formula; symmetry; system; method; remark; result; measured
alpha-B₆O; -; -; vdW-DF3-opt2; -; "single-crystal elastic constant C33 462 GPa; single-crystal elastic constant C44 176 GPa; single-crystal elastic constant C66 230 GPa"; -
C40 NbSi2; P6222; -; PBE+D3; -; magnetization M 0.00 Bohr magnetons per atom; -
trirutile ZnTa₂O₆; -; -; r2SCAN+D3; -; ε_inf 5.10; -
inverse spinel NiFe₂O₄; Imma, orthorhombic; -; r2SCAN+D3; "D3 may have made this false; the highest polar mode's"; Γ-point TO mode frequency 671 1/cm; -
ceria (CeO₂); Fm-3m, cubic; -; revPBE+D3; -; ε_inf 7.77; electronic permittivity = 5.31 (fluorite)
osmium silicide (Os₂Si₃); Pbcn, orthorhombic; -; PET-OMat (a learned potential that was trained on PBE), at its own relaxed structure and not DFT's; -; mean atomic volume 14.3 Å³/atom; volume = 13.74 Å³/atom (diffraction)
Heusler LiPd2Ge; Fm-3m; -; r2SCAN+D3; -; cell parameter a 5.983 Å; a = 6.008 Å (Heusler L21, 300 K, powder XRD)
rock-salt SmTe; Fm-3m, cubic; valence configuration includes 4f; PBE+U; -; bulk modulus B 33 GPa; bulk modulus = 40 GPa (298 K)